Crystal  Space group  System  experiment  Theory  Result
tetragonal BaMgAlSn2  I-4m2, tetragonal  -  -  SevenNet-0 (machine-learned potential)  volume 29 Å³/atom
tetragonal Mg3BeN2O  P4/mmm, tetragonal  -  -  PBEsol  volume 10 Å³/atom
monoclinic ordered MgGeP1.5Sb0.5  C2, monoclinic  -  -  r2SCAN  mean distance from the Mg site to its 4 nearest neighbours 2.613 Å
tetragonal NaBeSb  P4/nmm, tetragonal  -  -  HSE06  theoretical band gap 1.0 eV
tetragonal HfTiN2S  I4mm, tetragonal  -1% biaxial strain in the (001) plane  -  HSE06  lattice constant a 3.831 Å; lattice constant c 12.25 Å; density 5.292 g/cm³; mean distance to the nearest neighbour 2.078 Å; shortest distance from Ti to its first shell of neighbours 2.024 Å; longest distance from Ti to its first shell of neighbours 2.230 Å
rhombohedral CS14  R-3m, rhombohedral  at 6 GPa  CS14 (R-3m) at ambient pressure: volume 25.30 Å³/atom (diffraction)  r²SCAN+D4  volume 20 Å³/atom
Al3BP4  Amm2  -  -  r²SCAN+D3(BJ)  volume 18 Å³/atom
orthorhombic CoBiSe  Pmn2_1, orthorhombic  -  -  PBEsol  lowest optical phonon at the zone centre (negative if imaginary) 84.06 cm⁻¹